Calculated properties

When Sr3Ag2Zn2P4 (space group P-3m1) is calculated with PET-OMat-S (machine-learned potential) (remark: without LO-TO splitting), the top optical phonon is 281 cm⁻¹.
We ran PET-MAD-S 1.6 (machine-learned potential) on Sc2Ag2Cu2CdIn (space group P-4m2) (remark: without LO-TO splitting) and found that its top optical phonon is 212 cm⁻¹.
When ZrGeO4 (space group Cmmm) is calculated with DFT (r2SCAN) (remark: without LO-TO splitting), the top optical phonon is 806 cm⁻¹. Measurements on ZrGeO4 (I41/a) find a highest zone-centre phonon of 802 cm⁻¹ (powder, Raman spectroscopy).
When MgV3N (space group Pm-3m, cubic) is calculated with DFT-PBEsol (remark: without LO-TO splitting), the top optical phonon is 687 cm⁻¹.
We ran PET-OMAD-S (machine-learned potential) on PbFCl-type CaFCl (remark: without LO-TO splitting) and found that its top optical phonon is 335 cm⁻¹.
When Ga2BN3 (space group Imm2, orthorhombic) (at 10 GPa) is calculated with GAM (remark: without LO-TO splitting), the top optical phonon is 907 cm⁻¹.
We ran PET-OMat-S (machine-learned potential) on Sc6ZnSe2 (space group P-62m, hexagonal) (remark: without LO-TO splitting) and found that its top optical phonon is 241 cm⁻¹.
We ran DFT (LDA) on NaNCO (space group R3m, rhombohedral) (at 8 GPa) (remark: without LO-TO splitting) and found that its top optical phonon is 2362 cm⁻¹.
We ran DFT (r2SCAN) on Pd4Co4Si3Ge (space group I4mm) (remark: without LO-TO splitting) and found that its top optical phonon is 427 cm⁻¹.
We ran DFT-PBEsol on RbYS2 (space group R-3m, rhombohedral) (remark: without LO-TO splitting) and found that its top optical phonon is 269 cm⁻¹.
We ran PET-OMAD-S+D3(BJ) (machine-learned potential) on CaAgAuGeS4 (space group C2, monoclinic) (remark: without LO-TO splitting) and found that its top optical phonon is 402 cm⁻¹.
We ran SevenNet-0 (machine-learned potential) on Ba2CaNbO6 (space group C2/m, monoclinic) (remark: without LO-TO splitting) and found that its top optical phonon is 688 cm⁻¹.